Calculated properties

Rb<sub>2</sub>Ni<sub>2</sub>Ge<sub>2</sub>O<sub>7</sub> in P-31m, No. 162 by PBE+U => volume 13.0 Å³/atom
MoSeTe in P3m1, +1.5% biaxial strain in the (0001) plane by rev-vdW-DF2 => volume 23.5 Å³/atom
δ-TiN, +3.6% biaxial strain in the (001) plane by SevenNet-l3i5 (machine-learned potential) => volume 10.1 Å³/atom; vs expt.: unstrained TiN (Fm-3m): volume = 9.51 Å³/atom (diffraction)
Ga<sub>7</sub>Te<sub>10</sub> in R32, No. 155, -1% biaxial strain in the (0001) plane by PET-MAD-S 1.6 (machine-learned potential) => volume 31.8 Å³/atom; vs expt.: unstrained Ga7Te10 (R32): volume = 31.10 Å³/atom (diffraction)
PbCdPF in P4/nmm, No. 129 by r²SCAN+rVV10+SOC => volume 19.8 Å³/atom
Ti2CN in R-3m, +2% biaxial strain in the (0001) plane by GFN1-xTB (tight binding) => volume 9.7 Å³/atom
Na<sub>3</sub>Bi<sub>2</sub> in C2/c, No. 15 by PET-OMAD-S (machine-learned potential) => volume 30.1 Å³/atom
Ga<sub>5</sub>Al<sub>3</sub>As<sub>4</sub>Sb<sub>4</sub> in Cm, No. 8 by SevenNet-l3i5 (machine-learned potential) => volume 26.8 Å³/atom
InGa<sub>3</sub>Sb<sub>4</sub> in R3m, No. 160 by r²SCAN => volume 30.4 Å³/atom
C in Fd-3m, No. 227, +1.2% biaxial strain in the (001) plane by vdW-DF-cx => volume 5.8 Å³/atom; vs expt.: unstrained C (Fd-3m): volume = 5.67 Å³/atom (293 K, diffraction)
Cs<sub>2</sub>AuAsI<sub>6</sub> in Fm-3m, No. 225 by PBE => volume 41.7 Å³/atom
LaIn<sub>2</sub>SiGe in I4mm, No. 107 by PBEsol => volume 23.4 Å³/atom
HfMoN<sub>2</sub> in P-6m2, No. 187 by PET-OMAD-S (machine-learned potential) => volume 12.4 Å³/atom
MgCd2O3 in P3m1 by CHGNet 0.3.0 (machine-learned potential) => volume 15.5 Å³/atom
Heusler LiAg2In in Fm-3m by CHGNet 0.3.0 (machine-learned potential) => volume 18.4 Å³/atom; vs expt.: volume = 17.72 Å³/atom (diffraction)
In<sub>2</sub>GaAlAs<sub>4</sub> in R3m, No. 160, -2.25% uniaxial strain along [0001] by SevenNet-0 (machine-learned potential) => volume 26.3 Å³/atom
Cs<sub>2</sub>CdS<sub>2</sub>O<sub>6</sub> in R-3m, No. 166 by LDA => volume 16.4 Å³/atom
K<sub>2</sub>PtF<sub>4</sub> in I4/mmm, No. 139 by MACE-MPA-0 (machine-learned potential) => volume 19.2 Å³/atom
α-Sr<sub>2</sub>VO<sub>4</sub>, +1.5% biaxial strain in the (110) plane by PET-OMat-S (machine-learned potential) => volume 14.1 Å³/atom; vs expt.: unstrained Sr2VO4 (I4/mmm): volume = 13.22 Å³/atom (diffraction)
AuGa<sub>2</sub> in Fm-3m, No. 225 by r²SCAN => volume 19.0 Å³/atom; vs expt.: volume = 18.57 Å³/atom (diffraction)
KBiHf<sub>2</sub>O<sub>6</sub> in Amm2, No. 38, at 10 GPa by r²SCAN => volume 13.2 Å³/atom
zinc-blende ZnS in F-43m by LDA => volume 19.0 Å³/atom; vs expt.: volume = 20.51 Å³/atom (diffraction)
inverse spinel MgGa<sub>2</sub>O<sub>4</sub> in Imma, No. 74, -2.4% uniaxial strain along [010] by MACE-MPA-0 (machine-learned potential) => volume 10.4 Å³/atom
AlBNP in P-6m2, No. 187, -1.5% uniaxial strain along [11-20] by PET-MAD-S 1.6+D3(BJ) (machine-learned potential) => volume 14.2 Å³/atom
CoPtGeSi in P2<sub>1</sub>, No. 4, -2.4% uniaxial strain along [100] by PBE => volume 13.8 Å³/atom
Pt<sub>2</sub>Ni<sub>2</sub>GeSi<sub>3</sub> in Pm, No. 6 by AM05 => volume 13.7 Å³/atom
Ge<sub>2</sub>SeTe in R-3m, No. 166 by PET-OMat-S (machine-learned potential) => volume 24.9 Å³/atom
ZrSi<sub>3</sub>C<sub>2</sub>Ge<sub>2</sub> in R3m, No. 160, at 12 GPa by PBEsol => volume 13.6 Å³/atom
Hf<sub>4</sub>ZrC<sub>4</sub>N in R3m, No. 160 by PBE => volume 12.5 Å³/atom
21R-SiC by PET-OMAD-S (machine-learned potential) => volume 10.3 Å³/atom; vs expt.: SiC (P3m1): volume = 10.34 Å³/atom (diffraction)
NbTi3Al4 in P4/mmm by PBEsol => volume 15.9 Å³/atom
Sn<sub>4</sub>ZrGe<sub>5</sub> in R3m, No. 160 by PBEsol => volume 28.6 Å³/atom